Calculated properties

When UVC2 in Pnma is calculated with LDA, the calculated band gap is 0.00 eV.

We ran HISS on C₉H₁₁ClN₂O in P1̄, #2 (at 2 GPa) and found that its calculated band gap is 3.81 eV.

We ran PBEsol on As6 Ga1 In6 Sb1 in R3m, #160 ((0001) in-plane biaxial strain of +1.2%) and found that its calculated band gap is 0.00 eV.

When FeCo2Al3 in I4/mmm is calculated with r2SCAN+SOC, the calculated band gap is 0.00 eV.

When Al4 Fe7 Sn1 in P3̄m1, #164 (with the lattice vectors of Fe₇GaAl₄) is calculated with HSE06, the calculated band gap is 0.00 eV.

We ran HSE06 on Ge5 Si1 Sn6 in P3m1, #156 (-2.4% biaxial strain parallel to (0001), zero out-of-plane strain) and found that its calculated band gap is 0.00 eV.

When Pd5Ag2Te in I4mm (+2.4% uniaxial strain along [001], other dimensions held) is calculated with HSE06, the calculated band gap is 0.00 eV.

We ran HISS on Cr1 Mo1 Sb4 in Cm, #8 ((001) in-plane biaxial strain of -1.2%) and found that its calculated band gap is 0.00 eV.

We ran HSE06 on K3 Se1 Ta1 Te3 in Cmc2₁, #36 (Cm ordered phase, 39% dissimilar pairs) and found that its calculated band gap is 2.16 eV.

We ran LDA on As2 Ba2 O1 Pb2 in I4/mmm, #139 and found that its calculated band gap is 0.00 eV.

We ran HSE06 on Mo3 Se6 Te2 Zr1 in P3m1, #156 and found that its calculated band gap is 0.00 eV.

We ran GW (G0W0 from PBE) on C₁₄H₁₄N₄O₆ in P1̄, #2 (at 3 GPa) and found that its calculated band gap is 4.17 eV.

When Ta3Cr5 in Cmmm (+3% uniaxial strain along [010]) is calculated with WC, the calculated band gap is 0.00 eV.

We ran BLYP on Ni3Sn-type Ni₃In (at 16 GPa) and found that its calculated band gap is 0.00 eV. In experiments on Ni3In (P63/mmc) at ambient pressure, the band gap is 0 eV (a metal, no gap).

We ran BEEF-vdW on Re6 Si1 V5 in Cmmm, #65 (with the lattice vectors of V₅Mn₆Si) and found that its calculated band gap is 0.00 eV.

We ran LDA on As2 Cd1 La1 Li1 in P3m1, #156 ((0001) in-plane biaxial strain of -0.75%) and found that its calculated band gap is 0.73 eV.